Simulation summary

We ran HSE on SrO in P4/nmm and found that its theoretical smallest direct gap is 4.701 eV. Experiment gives SrO (Fm-3m) a smallest direct gap of 5.79 eV (at X, at an unstated temperature, by optical measurements, on a single crystal).